Computed values

HfTaMn [Imma] by DFT-r2SCAN → atomic volume 17.3 Å³ per atom
ScZr2Pt [Immm] by DFT-r2SCAN → atomic volume 20.3 Å³ per atom
CuMnPdO4 [Imma] by r²SCAN+U → atomic volume 11.1 Å³ per atom
HfTi2Ga [Cmcm] by DFT-r2SCAN → atomic volume 18.0 Å³ per atom
K2OsCOBr5 [Pnma] by r²SCAN+rVV10 → atomic volume 26.8 Å³ per atom [measured: K2OsCOBr5 (Pna21): volume = 27.87 Å³/atom (diffraction)]
CuMg3O4 [Pm-3m] by DFT-r2SCAN → atomic volume 9.3 Å³ per atom
CaYInBr6 [P-31c] by r²SCAN+rVV10 → atomic volume 35.3 Å³ per atom
Li2BiPuS4 [P2/m] by DFT-r2SCAN → atomic volume 21.6 Å³ per atom